Calculated properties

Ag1 As1 In2 S2 (I-4m2), P = 1 GPa by DFT (r2SCAN) → atomic volume 25.5 A^3/atom
Co1 Pt1 Si4 (P4/mmm), P = 9 GPa by BEEF-vdW → atomic volume 13.7 A^3/atom
Cu1 Ge2 La2 Pd1 (P-6m2) by MACE-MPA-0 (machine-learned potential) → atomic volume 23.2 A^3/atom
HfRhNiCu (Pmmm), +0.8% biaxial strain in the (001) plane by DFT (r2SCAN) → atomic volume 13.9 A^3/atom
CuSc3N2S2 (P-4m2) by LAK → atomic volume 17.6 A^3/atom
Ga1 Ni1 Y1 (P-6m2) by DFT-PBEsol → atomic volume 18.1 A^3/atom
AgAlSe2 (silver aluminum diselenide) (P-4m2) by DFT-PBEsol → atomic volume 24.1 A^3/atom; vs expt.: AgAlSe2 (I-42d): volume = 23.83 Å³/atom (diffraction)
As3 Ga3 In2 P2 (Imm2), biaxial ε∥ = -2%, (001) plane by DFT-PBEsol → atomic volume 23.2 A^3/atom
Mo1 P4 Ta1 W2 (P3m1) by SCAN → atomic volume 14.5 A^3/atom
Br1 Ca4 I1 N2 (R-3m) by DFT-PBEsol → atomic volume 20.9 A^3/atom
Ba2 Nb2 O7 (C2/m) by DFT (LDA) → atomic volume 19.4 A^3/atom
ZrNbAs (I4/mmm) by DFT-PBEsol → atomic volume 18.0 A^3/atom
Ga1 Rh4 Sc2 Zn1 (P4/mmm) by DFT (r2SCAN) → atomic volume 14.8 A^3/atom
Br1 I2 In1 (Cm) by DFT (LDA) → atomic volume 38.2 A^3/atom
LiHSe (lithium hydroselenide) (Ama2) by r²SCAN+D4 → atomic volume 18.0 A^3/atom
Au3 Cu1 (P4/mmm) by EAM (force field) → atomic volume 15.7 A^3/atom; vs expt.: Au3 Cu1 (Pm-3m): volume = 15.58 Å³/atom (diffraction)
Ba1 Sc2 Y1 (P4/mmm) by hybrid DFT (HSE06) → atomic volume 35.0 A^3/atom
Pd1 Si5 W4 (P4/mmm) by PET-MAD-S 1.6 (machine-learned potential) → atomic volume 14.0 A^3/atom
Ca1 H2 Pt1 (R-3m) by DFT (r2SCAN) → atomic volume 14.4 A^3/atom
Ag2 Au1 Cl6 Cs3 (C2/m) by DFT (r2SCAN) → atomic volume 49.2 A^3/atom
Hf1 Ru3 Ti2 (P4/mmm) by DFT-PBEsol → atomic volume 14.9 A^3/atom
Al2 Pt1 Rh1 Ti2 (P-6m2) by DFT-PBEsol → atomic volume 14.7 A^3/atom
N3 Nb2 V1 (Cm) by DFT (r2SCAN) → atomic volume 10.1 A^3/atom
ScIrSi3 (I4mm) by PET-OMat-S (machine-learned potential) → atomic volume 16.4 A^3/atom